Simulation summary

Q: What does DFT-PBEsol give for Zn3GaAlO6 [No. 160] (ε = +3% along [0001], all other strain components zero)?
A: The hole mass (harmonic mean over directions) is 1.032 m_e, the energy relative to the unstrained cell is 8.372 meV/atom and the uniaxial stress, positive in tension is 8.418 GPa.

Task: estimate the SevenNet-l3i5 (machine-learned potential) result for B1 tantalum(IV) carbide.
Answer: bulk modulus 326 GPa
In experiments on TaC (Fm-3m), the bulk modulus is 330 GPa (298 K, isothermal).

Q: What does DFT-r2SCAN give for cubic CuRh2O4 (remark: doubtful)?
A: The density of states within about 0.4 eV of the Fermi level is 0.596 states/eV per atom and the spin polarisation near the Fermi level is -44.16 %.

Task: estimate the DFT-PBEsol result for MnCuTi2O6 [R3].
Answer: volume 10.1 Å³/atom

Q: What does DFT-PBEsol give for Li2VNbO6 [R-3] (remark: without LO-TO splitting)?
A: The highest zone-center phonon frequency is 865 cm-1.

Q: What does DFT-r2SCAN give for Sc2SnHfO6 [No. 148] (under 3 GPa pressure)?
A: The lattice constant a is 5.620 Å, the lattice constant c is 15.04 Å, the density is 5.849 g/cm³, the mean distance to the nearest neighbour is 2.073 Å and the mean distance from the Sn site to its 6 nearest neighbours is 2.467 Å.

Q: What does DFT-PBE give for ordered Sn0.5Ge0.5HfO4 [No. 35] (under 6 GPa pressure)?
A: The hole mass (harmonic mean over directions) is 1.872 m_e.

Task: estimate the DFT (LDA) result for ordered Zr0.75Ti0.25O2 [No. 25].
Answer: lattice constant a 3.510 Å, lattice constant b 7.019 Å, lattice constant c 5.108 Å, density 5.931 g/cm³ and mean distance to the nearest neighbour 1.995 Å

Task: estimate the SevenNet-l3i5 (machine-learned potential) result for MgOsP2 [No. 160].
Answer: volume 20.7 Å³/atom

Q: What does DFT-PBE give for gallium mononitride (+2% [0001] uniaxial strain)?
A: The computed smallest direct gap is 1.775 eV.
In the lab, unstrained GaN (2H, P63mc) shows a band gap of 3.39 eV (direct).

Task: estimate the PBEsol+D3(BJ) result for anatase TiO2 [I41/amd] (-2% biaxial strain in the (001) plane).
Answer: volume 11.1 Å³/atom
Experimentally, unstrained TiO2 (I41/amd) has a volume of 11.36 Å³/atom (diffraction).

Q: What does DFT-PBEsol give for a sheet of VAsBr (+2% biaxial strain in its plane)?
A: The net magnetic moment is 0.18 μB/atom.

Q: What does DFT-r2SCAN give for VAlN [No. 129] (remark: doubtful: it includes the strain energy of another functional's geometry)?
A: The formation energy is -0.69 eV/atom.

Q: What does DFT-PBEsol give for AgLaNb2O7 [No. 119]?
A: The volume is 14.4 Å³/atom.
As measured, AgLaNb2O7 (I41/acd) has a volume of 14.63 Å³/atom (diffraction).

Q: What does PBE0@PBE give for a two-dimensional structure of plumbous bromide?
A: The computed band gap is 4.33 eV.

Q: What does DFT (LDA) give for cubic SrZrO3 [Pm-3m] (at 5 GPa)?
A: The volume is 13.4 Å³/atom.
As measured, SrZrO3 (Pnma) at ambient pressure has a volume of 13.79 Å³/atom (diffraction).

Task: estimate the PBE+D3(BJ) result for CaF2 [Fm-3m].
Answer: lowest optical phonon at the zone centre (negative if imaginary) 246.4 cm⁻¹

Task: estimate the GW (G0W0@PBE) result for orthorhombic iron diselenide (+2% equibiaxial strain in (010), other strain components zero).
Answer: computed band gap 0.48 eV
As measured, unstrained FeSe2 (Pnnm) has a band gap of 0.9 eV.

Q: What does HSEsol give for Pb2TiSnO6 [No. 25] (under 6 GPa pressure)?
A: The computed smallest direct gap is 3.623 eV.

Task: estimate the PET-OMat-S (machine-learned potential) result for titanium monoarsenide [No. 225].
Answer: volume 17.5 Å³/atom

Task: estimate the DFT-PBE result for LiAgTa2O6 [No. 146] (-3% equibiaxial strain in (0001), other strain components zero).
Answer: energy relative to the unstrained cell 21.06 meV/atom and mean in-plane stress, positive in tension -9.717 GPa

Task: estimate the DFT-PBEsol result for ruthenium monosilicide [No. 194] (remark: doubtful: it includes the strain energy of another functional's geometry).
Answer: energy relative to the P213 structure 269.3 meV/atom

Q: What does DFT-PBEsol give for Ir2PtCuAl8 [No. 21]?
A: The longest distance from Pt to its first shell of neighbours is 2.617 Å.

Q: What does GLLB-SC give for a two-dimensional structure of W2MoS3Se3 (under an in-plane biaxial strain of +3%)?
A: The hole mass (harmonic mean over directions) is 1.539 m_e.